DFT results

With r2SCAN+D3(BJ), we obtain for C4H6Te4 [P21/c] (remark: doubtful: the cells may differ in a second way, such as a distortion that only some of them made, so their differences needn't come from the stated change) a bulk elastic modulus of 19 GPa. Calculations on rhombohedral Ga2SnI6 [No. 146] with B3PW91 yield a calculated electronic band gap of 3.04 eV. Calculations on trigonal Zr4S5Se2Te [No. 156] with rev-vdW-DF2 yield a mean density of states in a window of roughly ±0.4 eV centred on EF of 0.484 states/eV per atom. With PBEsol, we obtain for cubic ordered Mg0.25Zn0.75S [No. 215] a bulk elastic modulus of 73 GPa. Calculations on tetragonal MoAlGe [No. 107] with PBEsol+SOC yield a V/N of 14.9 Å³/atom. Calculations on tetragonal Na2AgBiS4 [No. 85] (P-4 order with 33% unlike pairs) with LDA yield a calculated electronic band gap of 0.00 eV. When InP (Fm-3m) is measured, the bulk modulus is 130 GPa (6-coordinate, high-pressure phase). With BLYP, we obtain for B1 indium phosphide a bulk elastic modulus of 54 GPa. Calculations on monoclinic BeSn2HgSe4 [No. 10] with PBEsol yield a mean density of states in a window of roughly ±0.2 eV centred on EF of 0.253 states/eV per atom. Calculations on rhombohedral CAtN [No. 160] (on the lattice of CIN) with r2SCAN+D3(BJ)+SOC yield a hole effective mass mh* harmonically averaged over directions of 0.683 m_e. With PBEsol, we obtain for Sc5RhZn4 [P4/mmm] a formation enthalpy of -0.51 eV per atom. Experiment gives unstrained Mn2AlB2 (Cmmm) a volume of 9.35 Å³/atom (diffraction). With PBEsol, we obtain for manganese aluminum boride MAB phase [No. 65] (-1.2% biaxial strain in the (100) plane) a V/N of 8.7 Å³/atom. Calculations on trigonal WHf2S4Se2 [No. 156] with mBEEF (remark: doubtful: it includes the strain energy of another functional's geometry) yield a formation enthalpy of -1.11 eV per atom.